Calculations on BaTa2O6 (Fm-3m) with HSE06 hybrid DFT yield a V/N of 14.0 Å3/atom.
With r2SCAN meta-GGA, we obtain for rhombohedral Y₂Fe₃Al (#166) a V/N of 17.5 Å3/atom.
Calculations on NaBiTi2O6 (R3) with r2SCAN meta-GGA yield a V/N of 11.8 Å3/atom.
Calculations on tetragonal Al₈Ge (#139) with r2SCAN meta-GGA yield a V/N of 16.1 Å3/atom.
With r2SCAN+rVV10, we obtain for orthorhombic La₅Ge₂C₂ (#62) a V/N of 25.4 Å3/atom. In experiments on La5Ge2C2 (Pbam), the volume is 27.27 Å³/atom (diffraction).
With r2SCAN meta-GGA, we obtain for hexagonal ScCu₂Zn (#194) a V/N of 15.1 Å3/atom.
With HSE06 hybrid DFT, we obtain for rhombohedral Zn₂Ga₂O₅ (#160) a V/N of 10.9 Å3/atom.
With HSEsol, we obtain for rhombohedral TaGe₃₈Sb₇I₈ (#146) a V/N of 23.4 Å3/atom.
With r2SCAN meta-GGA, we obtain for Cu4InP10 (R3m) a V/N of 18.1 Å3/atom.
With r2SCAN meta-GGA, we obtain for orthorhombic Er₃Cu₄Ge₄ (#71) a V/N of 17.0 Å3/atom. In the lab, it shows a volume of 17.19 Å³/atom (diffraction).
Calculations on monoclinic Na₂In₂SiS₆ (#9) with r2SCAN+rVV10 yield a V/N of 24.5 Å3/atom. In experiments on Na2In2SiS6 (Cc), the volume is 24.43 Å³/atom (293 K, diffraction).
Calculations on Pd2CuSn (Pmma) with r2SCAN meta-GGA yield a V/N of 15.4 Å3/atom.